Calculated properties

## K2MgGeS4 (I-42m)
mBEEF results
calculated band-gap energy: 3.6 eV

## Cs2K2Zn4SbP3 (Cm)
HSE06 results
calculated band-gap energy: 0.8 eV

## NiAl2 (I4/mmm), (100) surface plane, 10.0 Å thick
HSE06 results
calculated band-gap energy: 0.0 eV

## CaTaNO2 (I4/mcm), (100) surface plane, 5.4 Å thick
HSEsol results
calculated band-gap energy: 3.6 eV
observed: bulk CaTaNO2 (orthorhombic perovskite, Pnma): band gap 2.4 eV (powder, diffuse reflectance)